Calculations on orthorhombic KGd2CuS4 in Cmcm with DFT (r2SCAN) (remark: without LO-TO splitting) yield a highest-frequency Γ mode without LO–TO splitting of 326 1/cm.
Calculations on tetragonal Fe6GaSi in P4/mmm with DFT (r2SCAN) (remark: without LO-TO splitting) yield a highest-frequency Γ mode without LO–TO splitting of 343 1/cm.
With DFT (r2SCAN), we obtain for BaB2O4 in R3c (remark: without LO-TO splitting) a highest-frequency Γ mode without LO–TO splitting of 1548 1/cm.
With PBEsol+U, we obtain for double perovskite Ba2CoWO6 (remark: without LO-TO splitting) a highest-frequency Γ mode without LO–TO splitting of 806 1/cm. In the lab, it shows a highest zone-centre phonon of 800 cm⁻¹ (powder, Raman).